Calculated properties

Calculations on α-quartz SiO2 with PBE yield a theoretical smallest direct gap of 5.968 eV. Experiment gives SiO2 (P42/mnm) an optical gap of 8.75 eV (single crystal, 290 K, optical absorption threshold).
With LDA (VWN), we obtain for YScAlN3 (space group Imm2) (at 12 GPa) a theoretical smallest direct gap of 0.809 eV.
Calculations on Sn3HfO8 (space group Pmmm) with LAK yield a theoretical smallest direct gap of 2.689 eV.
Calculations on CuAlGeSe4 (space group I-4) (+1% biaxial strain in the (100) plane) with PBEsol yield a theoretical smallest direct gap of 0.908 eV.
With r²SCAN, we obtain for BePbF4 (space group Pnma) (at 2 GPa) a theoretical smallest direct gap of 5.734 eV.
With HSE06@PBE, we obtain for In8Se5S3 (space group Pm) a theoretical smallest direct gap of 1.176 eV.
Calculations on γ-CuBr (space group F-43m) (+0.8% uniaxial strain along [110]) with TASK yield a theoretical smallest direct gap of 1.693 eV. In the lab, unstrained CuBr (zincblende, F-43m) shows a band gap of 3.1 eV (low-temperature data where available).
With HSE06@PBE, we obtain for 8H-SiC (space group P63mc) (+1% biaxial strain in the (0001) plane) a theoretical smallest direct gap of 3.903 eV. In experiments on unstrained SiC (3C, F-43m), the smallest direct gap is 6.0 eV (298 K).
Calculations on SnGeSb4Te8 (space group Cm) (+1% uniaxial strain along [001]) with PBEsol0 (remark: doubtful: the step to a band edge, which was taken from another method's bands, may not hold here) yield a theoretical smallest direct gap of 1.206 eV.
With LDA, we obtain for Mg3ZnS4 (space group C2/m) (-1.2% biaxial strain in the (010) plane) a theoretical smallest direct gap of 1.792 eV.
With vdW-DF, we obtain for TiSiO4 (space group Cmmm) a theoretical smallest direct gap of 1.091 eV.
Calculations on 4H-ZnS (+3.6% biaxial strain in the (0001) plane) with HSE06@PBE yield a theoretical smallest direct gap of 2.801 eV. Measurements on unstrained ZnS (4H, P63mc) find a band gap of 3.85 eV.